DFT results

| compound | space group | system | method | volume [Å³/atom] | expt. |
|---|---|---|---|---|---|
| ZrTi3Co2Ni2Ge4 | Pm, No. 6 | at 1.5 GPa | SevenNet-l3i5 (machine-learned potential) | 14.3 | - |
| CaPb3 | Pm-3m, No. 221 | -3% biaxial strain in the (001) plane | PBEsol | 28.1 | unstrained CaPb3 (Pm-3m): volume = 29.25 Å³/atom (diffraction) |
| orthorhombic palladium monogermanide | - | - | mBEEF | 15.8 | volume = 15.75 Å³/atom (diffraction) |
| Ag3Mn3VS8 | R-3m, No. 166 | -0.75% biaxial strain in the (0001) plane | SevenNet-l3i5 (machine-learned potential) | 18.6 | - |
| Pd3Si4 | C2/m, No. 12 | - | PBEsol | 15.5 | - |
| BaSn2O5 | C2/m, No. 12 | - | PET-OMat-S (machine-learned potential) | 15.6 | - |
| WV2O6 | P42/mnm, No. 136 | -0.75% uniaxial strain along [100] | PBEsol | 10.2 | unstrained WV2O6 (P42/mnm): volume = 10.54 Å³/atom (diffraction) |
| TaTiCo6 | Pmm2 | +2% biaxial strain in the (001) plane | PET-OMat-S (machine-learned potential) | 12.1 | - |
| Sr10N4SeS3 | P1 | -2% biaxial strain in the (010) plane | r2SCAN+D3(BJ) | 24.4 | - |
| CaAl2P2 | R-3m, No. 166 | - | r²SCAN | 21.4 | - |
| Ir3Pt2Ni | C2/m, No. 12 | - | r²SCAN | 14.0 | - |
| UCu2Ge2 | I4/mmm | - | PBEsol | 16.2 | - |
| Ir3Si2 | P-3m1 | +2% biaxial strain in the (0001) plane | vdW-DF3-opt1 | 14.4 | - |
| Hf2ZrSnSe8 | C2/m, No. 12 | - | vdW-DF-cx | 25.9 | - |
| ordered GeTe0.5Se0.5 | P4/mmm, No. 123 | - | SCAN+rVV10 | 23.9 | - |
| C4Cl3CoO4Pb | R3 | - | PET-OMAD-S+D3(BJ) (machine-learned potential) | 19.7 | - |